TaNb₂VO₁₀ (tantalum niobium vanadium oxide) (space group Cm, monoclinic), at 8 GPa; r2SCAN0; calculated Eg (direct): 3.893 eV
Ba₂Li₂STeF₂ (space group P4mm, tetragonal); DFT-r2SCAN; calculated Eg (direct): 3.131 eV
ordered PbZnS₁.₅Te₀.₅ (space group Amm2, orthorhombic), at 1 GPa; vdW-DF-cx; calculated Eg (direct): 0.800 eV
C₁₀H₄N₄S₄ (space group P2₁/c, monoclinic), at 6 GPa; DD-RSH-CAM; calculated Eg (direct): 2.640 eV [experimental value: C10H4N4S4 (P21/c) at ambient pressure: optical gap = 2.61 eV (powder, diffuse reflectance)]
dolomite-type MgCdC2O6 (space group R-3), -4.5% uniaxial strain along [11-20], other dimensions held; DFT-HSE06; calculated Eg (direct): 6.726 eV
BiGaCl₆ (bismuth gallium chloride) (space group R-3, rhombohedral); MS2; calculated Eg (direct): 2.951 eV
AgZnInSe₃ (silver zinc indium selenide) (space group Cm, monoclinic); PBEsol0; calculated Eg (direct): 1.440 eV
BaAgNaSe2 (space group Cmme); HSE12+SOC; calculated Eg (direct): 2.213 eV; Voigt–Reuss–Hill shear modulus: 14.44 GPa; polycrystalline Young's modulus (Hill): 38.08 GPa; Poisson's ratio (Voigt–Reuss–Hill average): 0.318; longitudinal wave speed cL in a polycrystal: 3.222 km s⁻¹; transverse sound velocity vt of the polycrystalline aggregate: 1.663 km s⁻¹